First-principles data

BiTi3 (No. 223) by WC → formation energy per atom -0.2 eV/atom
YBa2SbO6 (No. 148) by SevenNet-l3i5+D3(BJ) (machine-learned potential) (remark: without LO-TO splitting) → ω_max(Γ) 747 cm-1
rubidium hydrosulfide (RbHS) (No. 160), at 3 GPa by DD-r²SCANH → computed electronic band gap 6.2 eV
ZrSi2O6 (No. 12) by OFR2 (remark: doubtful) → mh* (harmonic average over directions) 1.433 m_0
GaZn2AuSr (No. 44) by OFR2 → formation energy per atom -0.4 eV/atom
PtPdLa2 (No. 38) by GGA-PBEsol → min. optical phonon freq. at Γ (imag. as negative) 63.73 cm-1, electron-phonon coupling strength λ 0.400, conduction-electron mean free path at 300 K 6.607 nm
Cu3KO2 (No. 164), on the lattice of RbCu3O2 by GGA-PBEsol → computed lowest direct bandgap 1.324 eV
V2MoCr (F-43m), +3% biaxial strain in the (001) plane by GGA-PBEsol → volume 13 A^3/atom
In3AlHg2Y6 (No. 107) by r²SCAN → min. optical phonon freq. at Γ (imag. as negative) 45.02 cm-1
Zn3PbSe4 (No. 160) by HISS+SOC → volume 26 A^3/atom
In5Ge (Cmmm) by LDA (remark: doubtful: it includes the strain energy of another functional's geometry) → formation energy per atom 0.1 eV/atom
BaLuO6Br (P312), at 9 GPa by HSE06+BSE (remark: doubtful) → binding energy E_bind of the lowest momentum-direct exciton 1.094 eV
Ga2In4Sb5As (No. 156) by PET-OMat-S (machine-learned potential) → bulk modulus B0 40 GPa
GaAlCu2Cl8 (No. 5) by Hartree-Fock (remark: doubtful: it relaxed to a cell whose proportions differ from the given one's by over 8%) → arithmetic mean of the Voigt and Reuss shear moduli 2.27 GPa, isotropic Young's modulus in the Voigt–Reuss–Hill (VRH) scheme 5.59 GPa, maximum phonon frequency at Γ (simulation cell) 499.0 cm-1, energy of mixing ΔE_mix (reference states: CuGaCl4 and CuAlCl4, both in space group I-4) 0.036 meV per atom, ν_VRH 0.231, polycrystalline P-wave velocity 1.813 km s⁻¹
AlInPAs (No. 160) by WC → computed lowest direct bandgap 1.087 eV
MoMgN2 (No. 186) by LDA (remark: doubtful: the gap is so narrow that the bands may be crossed or inverted) → computed electronic band gap 0.1 eV
InAl3N4 (Amm2) by r²SCAN (remark: without LO-TO splitting) → ω_max(Γ) 758 cm-1
TiSe (P63/mmc) by GGA-PBEsol (remark: without LO-TO splitting) → ω_max(Γ) 266 cm-1
zinc orthovanadate (Zn3V2O8) (No. 2), at 10 GPa by GGA-PBEsol (remark: doubtful: the cell isn't fully relaxed) → volume 10 A^3/atom
RuIr7 (Fm-3m) by GGA-PBEsol → bulk modulus B0 384 GPa
MgSr2As2 (No. 36) by r²SCAN → volume 29 A^3/atom
ZnLiPdCa (No. 160) by GGA-PBEsol (remark: without LO-TO splitting) → ω_max(Γ) 346 cm-1
PVO4 (No. 141) by rSCAN → computed electronic band gap 0.0 eV
Lu3As2S (No. 164) by HSE06 → N(E) within ~0.2 eV of EF 0.214 states/eV per atom, arithmetic mean of the Voigt and Reuss shear moduli 61.75 GPa, isotropic Young's modulus in the Voigt–Reuss–Hill (VRH) scheme 150.3 GPa, stiffness matrix element C11 167.1 GPa, stiffness matrix element C12 42.79 GPa, stiffness matrix element C13 57.15 GPa
HfSiO4 (I41/amd), +3% biaxial strain in the (001) plane by r²SCAN → low-frequency dielectric constant 12; vs experimental value: unstrained HfSiO4 (I41/amd): static permittivity 9.71 (powder, LCR meter at 1 MHz)
Be3Ba3AsP2H3 (No. 146) by WC → mh* (harmonic average over directions) 1.726 m_0
Sc3Te2Se (P-3m1) by r²SCAN (remark: without LO-TO splitting) → ω_max(Γ) 235 cm-1
Si2CSn (No. 42), -1.5% biaxial strain in the (010) plane by PET-OMAD-S (machine-learned potential) (remark: without LO-TO splitting) → ω_max(Γ) 694 cm-1
Au2AgPd9 (No. 164) by EAM (force field) → shear sound speed (polycrystalline) 1.788 km s⁻¹, elastic Debye temperature θD 242.7 K
NbMoPd (P4/nmm) by PET-OMAD-S (machine-learned potential) → volume 16 A^3/atom
InCuAuHf (No. 216), on the lattice of HfPdCuIn by r²SCAN → electron-phonon coupling strength λ 0.435, conduction-electron mean free path at 300 K 7.055 nm
Pt4Ti4Ge3Si (No. 25) by r²SCAN → volume 17 A^3/atom